First-principles data

| Formula | Symmetry | Functional | Volume [Å³ per atom] | experiment |
|---|---|---|---|---|
| Ni2In-type MnPtGa | - | r2SCAN meta-GGA | 15.1 | volume = 15.08 Å³/atom (diffraction) |
| SrGeN | P4/nmm, tetragonal | r2SCAN meta-GGA | 18.6 | - |